Calculated properties

LDA gives KTiSe2 (11-20) (R3m) (5.6 Å thick) a workfunction of 3.35 eV.

r²SCAN predicts that CoAl5 (001) (P2/m) (13.0 Å thick) has a workfunction of 4.13 eV.

PBE gives the (001) surface of Sr2CuO4 (I4/mmm) (18.1 Å film) a workfunction of 3.42 eV.

revPBE gives PdSn4 (001) (Ccce) (9.8 Å thick) a workfunction of 3.95 eV.

revPBE predicts that a (10-10)-oriented slab of nickel (t ≈ 9 Å, outermost Ni atoms replaced with Pt) has a workfunction of 5.30 eV.

PBEsol predicts that the (100) surface of RuIr (C2/m) (4.4 Å film) has a workfunction of 5.33 eV.

PBE gives a nanosheet of Hf3SnSe2S6 (C2/m) (2-layer stack) a workfunction of 6.32 eV.

PBEsol gives delta′-niobium(III) nitride (10-10) (5.2 Å thick) a workfunction of 3.51 eV. Experiment gives NbN (phase not stated) a work function of 3.92 eV.

PBEsol predicts that the (110) surface of Si2CGe (Pmn21) (9.2 Å film) has a workfunction of 4.35 eV.

PBE gives TaNbC (11-20) (P3m1) (4.7 Å thick) a workfunction of 3.51 eV.

PBEsol predicts that DyMn2Si2 (100) (I4/mmm) (3.9 Å thick) has a workfunction of 4.23 eV.

PBE gives Nb2SC (010) (Imm2) (4.8 Å thick) a workfunction of 4.42 eV.

PBE predicts that L12 PdPt3 (111) (9.1 Å thick) has a workfunction of 5.61 eV.

PBEsol gives CdZnNF (11-20) (P3m1) (10.2 Å thick) a workfunction of 4.58 eV.

PBE predicts that YNi2Ge2 (100) (I4/mmm) (6.1 Å thick) has a workfunction of 4.21 eV.

PBEsol gives the (100) surface of LaCuSb2 (P4/nmm) (8.7 Å film) (remark: doubtful) a workfunction of 3.74 eV.

r²SCAN predicts that HfTiSi4 (110) (F222) (4.2 Å thick) has a workfunction of 3.57 eV.

PBEsol gives LaPd2Ge2 (100) (I4/mmm) (4.3 Å thick) a workfunction of 4.06 eV.

PBE predicts that Ir2Al9 (001) (P21/c) (8.7 Å thick) has a workfunction of 4.35 eV.

PBE predicts that the (10-10) surface of NiAs-type CrSb (P63/mmc) (10.4 Å film) has a workfunction of 4.83 eV.

PBE gives HgCd (11-20) (R-3m) (14.2 Å thick) a workfunction of 4.05 eV.

PBEsol predicts that the (111) surface plane of rubidium hexabromoantimonate(IV) (Fm-3m) (6.1 Å thick) has a workfunction of 5.40 eV.

MS2 gives hcp titanium (0001) (4.6 Å thick) a workfunction of 4.40 eV. As measured, it has a work function of 4.45 eV ((0001) face).

PBE predicts that a neutral Se-on-Sb antisite (next to 3 Se) in a sheet of BiSb3Se3Te3 (20-atom cell) (remark: doubtful) has a workfunction of 5.22 eV.

PBEsol gives gadolinium oxyselenide (10-11) (P-3m1) (9.0 Å thick) a workfunction of 1.90 eV.

PBE gives TiVO4 (100) (P-421m) (4.6 Å thick) a workfunction of 5.31 eV.

PBE gives a (010)-oriented slab of TiMo (roughly 12 Å in thickness, a {110} face of the cubic parent, outermost titanium substituted with nickel) a workfunction of 4.19 eV.

optB86b-vdW gives a (11-20)-oriented slab of niobium diboride (t ≈ 9 Å, outermost Nb atoms replaced with Ta) a workfunction of 4.96 eV.

PBE+rVV10L predicts that the (101) surface of L10 MnGa (P4/mmm) (8.7 Å film) has a workfunction of 4.60 eV.

PBE gives I replacing Te (I_Te) (6-fold site) in a sheet of SnBi2Te4 (dopant: I, 25%) (remark: doubtful) a workfunction of 4.05 eV.

LDA gives a sheet of NbSnS4 (P2/m) (2 layers) a workfunction of 5.98 eV.

WC predicts that LiCdPtSn (110) (F-43m) (4.6 Å thick) has a workfunction of 4.16 eV.